First-principles data

LAK gives tetragonal Mo3Ru5 (P4/mmm, #123) (remark: doubtful) a D(E) averaged from about 0.2 eV below to about 0.2 eV above E_F of 0.732 states/eV per atom.
r2SCAN gives tetragonal Pb (lead) (I4/mmm, #139) a V/N of 31.1 A^3/atom. In experiments on Pb (Fm-3m), the volume is 30.32 Å³/atom (diffraction).
HSE06 predicts that cubic SnIrTiLi (F-43m, #216) has a calculated smallest direct gap of 2.242 eV, an orientationally averaged effective hole mass (harmonic average) of 0.684 m0, a Hill shear modulus of 80.89 GPa, an isotropic Young's modulus in the Voigt–Reuss–Hill (VRH) scheme of 208.5 GPa, a c11 of 236.6 GPa and a c12 of 128.6 GPa.
PBEsol predicts that hexagonal CuBaSb (P63/mmc, #194) (remark: doubtful) has a unit cell dimension c of 9.410 Å. As measured, it has a = 4.614, c = 9.412 Å (BeZrSi type).
PET-MAD-S 1.6 (machine-learned potential) gives trigonal AgPdV2S4 (P312, #149) a V/N of 16.5 A^3/atom.
LDA predicts that MnPd (P4/mmm) (+1.5% uniaxial strain along [001]) has a D(E) averaged from about 0.4 eV below to about 0.4 eV above E_F of 0.605 states/eV per atom and a maximum site-projected spin moment of 3.669 Bohr magnetons. In the lab, unstrained MnPd (CuAuI type, P4/mmm) shows an ordered moment of 4.4 μB (for Mn, 298 K, neutron diffraction).
PET-OMat-S (machine-learned potential) predicts that Hf4Ni3Co (Pmmm) has a V/N of 15.9 A^3/atom.
rev-vdW-DF2 gives trigonal ZrV4S10 (P-3m1, #164) (in the unit cell of Hf4ZrS10) a net magnetic moment μ of 0.28 μB/atom.